First-principles data

formula  space group  expt.  method  atomic volume [Å3/atom]
orthorhombic Ag2SO4  Fddd  volume 13.40 Å³/atom (diffraction)  r2SCAN  13.7
orthorhombic ordered CsTe0.5Se1.5  Pnma  -  r2SCAN+rVV10  45.2